Tersoff (force field) gives SiGe in P3m1 (+3% biaxial strain in the (0001) plane) (remark: without LO-TO splitting) a highest optical phonon frequency at Γ of 432 cm⁻¹. In the lab, Si0.5Ge0.5 (diamond-type random alloy, Fd-3m) shows a highest zone-centre phonon of 490 cm⁻¹ (film, 300 K, Raman scattering).
MEAM (force field) gives PdCu4 in I4/m (remark: without LO-TO splitting) a highest optical phonon frequency at Γ of 210 cm⁻¹.
GGA-PBEsol gives InAg6Al in P4/mmm (remark: without LO-TO splitting) a highest optical phonon frequency at Γ of 203 cm⁻¹.
HSE gives BaMgPdCd in R3m (remark: without LO-TO splitting) a highest optical phonon frequency at Γ of 241 cm⁻¹.
GGA-PBEsol predicts that InAl3P3Sb in Pmm2 (+3% biaxial strain in the (001) plane) (remark: without LO-TO splitting) has a highest optical phonon frequency at Γ of 397 cm⁻¹.
r²SCAN predicts that Mg2HgZn2Se5 in I-4m2 (at 0.5 GPa) (remark: without LO-TO splitting) has a highest optical phonon frequency at Γ of 337 cm⁻¹.
HSE predicts that HfV3P2 in I4mm (-0.75% biaxial strain in the (110) plane) (remark: without LO-TO splitting) has a highest optical phonon frequency at Γ of 455 cm⁻¹.
GGA-PBEsol predicts that In4Al2P3Sb3 in P3m1 (-1.6% uniaxial strain along [11-20]) (remark: without LO-TO splitting) has a highest optical phonon frequency at Γ of 421 cm⁻¹.
rVV10 gives ScGe2InSe5 in P3m1 (remark: without LO-TO splitting) a highest optical phonon frequency at Γ of 257 cm⁻¹.
MACE-MPA-0 (machine-learned potential) gives Cd2HgSSe2 in P3m1 (remark: without LO-TO splitting) a highest optical phonon frequency at Γ of 236 cm⁻¹.
HSE03+SOC gives AgGeBi in P3m1 (remark: without LO-TO splitting) a highest optical phonon frequency at Γ of 165 cm⁻¹.
r2SCAN+rVV10 gives VPb2Br6 in C2/m (remark: without LO-TO splitting) a highest optical phonon frequency at Γ of 220 cm⁻¹.
r²SCAN gives LiScPb2O6 in R3 (-0.8% uniaxial strain along [11-20]) (remark: without LO-TO splitting) a highest optical phonon frequency at Γ of 593 cm⁻¹.
MACE-MPA-0+D3(BJ) (machine-learned potential) gives MgGeAs2O8 in C2/m (remark: without LO-TO splitting) a highest optical phonon frequency at Γ of 907 cm⁻¹.
SevenNet-0 (machine-learned potential) predicts that WMoN in P4/nmm (remark: without LO-TO splitting) has a highest optical phonon frequency at Γ of 651 cm⁻¹.
PET-OMAD-S+D3(BJ) (machine-learned potential) predicts that Cs2SnCl2I2 in I4/mmm (+1.6% biaxial strain in the (100) plane) (remark: without LO-TO splitting) has a highest optical phonon frequency at Γ of 119 cm⁻¹.
r²SCAN predicts that ilmenite CdSnO3 (remark: without LO-TO splitting) has a highest optical phonon frequency at Γ of 623 cm⁻¹.
HSE predicts that LaSc2N in R-3m (remark: without LO-TO splitting) has a highest optical phonon frequency at Γ of 419 cm⁻¹.
r²SCAN predicts that RbLiCl2 in P4/nmm (+0.8% uniaxial strain along [001]) (remark: without LO-TO splitting) has a highest optical phonon frequency at Γ of 391 cm⁻¹.
r²SCAN predicts that B19 VPt in Pmma (remark: without LO-TO splitting) has a highest optical phonon frequency at Γ of 256 cm⁻¹.
HSE12 predicts that Rh3PtAl4 in Pmmm (at 6 GPa) (remark: without LO-TO splitting) has a highest optical phonon frequency at Γ of 356 cm⁻¹.
HISS predicts that Rb2CaMgF6 in Fm-3m (at 3 GPa) (remark: without LO-TO splitting) has a highest optical phonon frequency at Γ of 510 cm⁻¹.
r²SCAN gives CsBr in P63/mmc (remark: without LO-TO splitting) a highest optical phonon frequency at Γ of 86 cm⁻¹. In the lab, CsBr (Pm-3m) shows a highest zone-centre phonon of 76.39 cm⁻¹ (measured phonon dispersion).
SevenNet-l3i5 (machine-learned potential) predicts that MnFeInGa in Pmmm (remark: doubtful: it relaxed to a cell whose proportions differ from the given one's by over 8%; without LO-TO splitting) has a highest optical phonon frequency at Γ of 231 cm⁻¹.
HISS gives Sr2InO3F in P4/nmm (remark: without LO-TO splitting) a highest optical phonon frequency at Γ of 675 cm⁻¹.
GGA-PBEsol predicts that Sr5CaAg4Zn2 in C2/m (remark: without LO-TO splitting) has a highest optical phonon frequency at Γ of 160 cm⁻¹.
HSE gives HgSnAs2 in I-42d (remark: without LO-TO splitting) a highest optical phonon frequency at Γ of 231 cm⁻¹.
r2SCAN+D3(BJ) gives LaFClI in R3m (-0.75% biaxial strain in the (0001) plane) (remark: without LO-TO splitting) a highest optical phonon frequency at Γ of 317 cm⁻¹.
SevenNet-l3i5 (machine-learned potential) predicts that Co2NbSi2 in I4/mmm (+2.4% biaxial strain in the (100) plane, other dimensions held) (remark: without LO-TO splitting) has a highest optical phonon frequency at Γ of 521 cm⁻¹.
GGA-PBEsol gives TiTaCu in P4/nmm (remark: without LO-TO splitting) a highest optical phonon frequency at Γ of 259 cm⁻¹.
PET-OMAD-S (machine-learned potential) gives PdAu2In in P4/mmm (remark: without LO-TO splitting) a highest optical phonon frequency at Γ of 162 cm⁻¹.
PET-OMat-S (machine-learned potential) predicts that SrMgAu2Zn2 in P-3m1 (remark: without LO-TO splitting) has a highest optical phonon frequency at Γ of 200 cm⁻¹.